Computed values

BaAlBO3F2 in P63/m (at 4 GPa) was studied in HSE06, where its lattice parameter along the a axis equals 4.838 angstrom, its lattice parameter c equals 9.188 angstrom, its density equals 4.657 g/cc, its average nearest-neighbor distance equals 1.718 angstrom, its shortest bond length from Ba to its first coordination sphere equals 2.832 angstrom and its longest Ba bond length in the first coordination shell equals 2.867 angstrom. Experimentally, BaAlBO3F2 (P63/m) at ambient pressure has a = 4.882, c = 9.398 Å (diffraction).